DFT results

chalcopyrite beryllium silicon nitride [No. 122], -1% biaxial strain parallel to (110) / PBEsol / lowest optical phonon at the zone centre (negative if imaginary) 434.3 cm⁻¹ / mean lattice thermal conductivity at 300 K 201.2 W/(m K) / lattice thermal conductivity across the c axis at 300 K 190.4 W/(m K) / lattice thermal conductivity along the c axis at 300 K 222.7 W/(m K) / mean lattice thermal conductivity at 300 K with a single isotope of each element 211.6 W/(m K)
LaAgF₄ [No. 123] / PBE0-1/3 / computed smallest direct gap 6.567 eV / median energy of the optical transitions 15.69 eV
tetragonal zirconia / rigid-ion Morse (force field) (remark: doubtful) / volume 11.0 Å³/atom; vs observed: volume 11.16 Å³/atom (diffraction)
Sc₂In₂AlN₅ [No. 166] / LDA / volume 11.0 Å³/atom
alpha-beryllium oxide, [112̄0] axis strained uniaxially by +2% / PBEsol / energy relative to the unstrained cell 2.999 meV/atom / uniaxial stress, positive in tension 7.388 GPa
Ta₂WTiC₂ [No. 6] / HISS / density of states within about 0.2 eV of the Fermi level 0.207 states/eV per atom
CdZn₂S₃ [No. 186] / PBEsol / lowest optical phonon at the zone centre (negative if imaginary) 31.01 cm⁻¹ / mean lattice thermal conductivity at 300 K 10.60 W/(m K) / lattice thermal conductivity across the c axis at 300 K 11.58 W/(m K) / mean lattice thermal conductivity at 300 K with a single isotope of each element 11.25 W/(m K)
InGaAl2O6 [R-3], -0.5% uniaxial strain along [0001] / PET-OMAD-S (machine-learned potential) / energy relative to the unstrained cell 0.191 meV/atom / uniaxial stress, positive in tension -1.182 GPa
CaPbF₆ (calcium hexafluoroplumbate) [No. 148] / r2SCAN (remark: doubtful) / hole mass (harmonic mean over directions) 8.607 m_e
Ba2GaO3Br [P4/nmm] / GW (G₀W₀@PBE) / computed band gap 3.06 eV
NbCoSi [No. 129] / LDA / energy of formation -0.78 eV/atom
rock-salt SrO [Fm-3m], -0.8% biaxial strain in the (001) plane / LDA / computed band gap 3.09 eV; vs observed: unstrained SrO (rocksalt, Fm-3m): band gap 6.1 eV (powder, O K-edge XES and XAS)
zinc blende cadmium telluride, [001] axis strained uniaxially by +1% / r2SCAN (remark: without LO-TO splitting) / top optical phonon 137 cm-1; vs observed: unstrained CdTe (F-43m): highest zone-centre phonon 141 cm⁻¹ (Raman scattering)
La₂Rh₆BC [No. 225], fixed Sm₂Rh₆BC cell / MS1 / computed band gap 0.00 eV
Ta₄CuAu₂ [No. 65] / PBEsol (remark: without LO-TO splitting) / top optical phonon 286 cm-1
ZnRh₂ [No. 227], fixed MgRh₂ cell / vdW-DF-cx (remark: doubtful) / net moment 0.00 μB/atom